Cd₂OCl₂ (P3̄m1, no. 164) was studied in HSE06, where its calculated energy band gap equals 2.5 eV.
cubic perovskite BaMoO3 (Pm-3m) was studied in r2SCAN, where its calculated energy band gap equals 0.0 eV.
Within HSE06, Ag₄O(SeO₄) (I4̄, no. 82) is found to have a calculated energy band gap of 0.9 eV.
Within HSE06, CsMoO₂F₃ (Imma, no. 74) is found to have a calculated energy band gap of 5.2 eV.
Within r2SCAN, NiInSn (R3̄m, no. 166) is found to have a calculated energy band gap of 0.0 eV.
Within HSE06, Sm₂Bi₄O₉ (P2, no. 3) (remark: 4f levels left out) is found to have a calculated energy band gap of 1.8 eV.
HgSb₂O₆ (P3̄1m, no. 162) was studied in HSE06, where its calculated energy band gap equals 1.9 eV.
TaOI₂ (C2/m, no. 12) was studied in HSE06, where its calculated energy band gap equals 1.7 eV.
In experiments on BaSe (Fm-3m), the band gap is 3.7 eV. Within HSE06, B2 barium monoselenide is found to have a calculated energy band gap of 2.0 eV.
Within r2SCAN, DyCoSi (Pnma, no. 62) (remark: 4f levels left out) is found to have a calculated energy band gap of 0.0 eV.
Cs2PtF4 (P4/mmm) was studied in HSE06, where its calculated energy band gap equals 4.4 eV.
Within r2SCAN, HfPd₂Ag (I4/mmm, no. 139) is found to have a calculated energy band gap of 0.0 eV.
Within r2SCAN+rVV10, Li3VS4 (P-43m) is found to have a calculated energy band gap of 2.1 eV.
TlSbO₃ (Fd3̄m, no. 227) was studied in HSE06, where its calculated energy band gap equals 0.7 eV.
LaDy₃V₄O₁₆ (P4̄m2, no. 115) was studied in HSE06 (remark: 4f levels left out), where its calculated energy band gap equals 4.5 eV.
CsYSe2 (P63/mmc) was studied in HSE06, where its calculated energy band gap equals 2.7 eV.
TiNH (F4̄3m, no. 216) was studied in HSE06, where its calculated energy band gap equals 1.3 eV.
Within HSE06, La₁₆Cu₁₅HgO₁₅S₁₆F (I4̄, no. 82) is found to have a calculated energy band gap of 2.0 eV.
Within an optimally tuned hybrid with spin-orbit coupling, cadmium metaphosphate (C2/c, no. 15) is found to have a calculated energy band gap of 8.3 eV.
Within r2SCAN, YbNiAl (P6̄2m, no. 189) is found to have a calculated energy band gap of 0.0 eV.
W₂SCl₂ (Cmcm, no. 63) was studied in HSE06, where its calculated energy band gap equals 2.1 eV.
Within DD-r2SCANH with spin-orbit coupling, BaLa₂O₂F₄ (I4/mmm, no. 139) is found to have a calculated energy band gap of 7.4 eV.
Experiment gives NbP (I41md) a band gap of 0 eV (a metal, no gap). Within r2SCAN+rVV10, niobium monophosphide (Fm3̄m, no. 225) is found to have a calculated energy band gap of 0.0 eV.
antiperovskite lithium oxide chloride was studied in evGW0, where its calculated energy band gap equals 8.2 eV.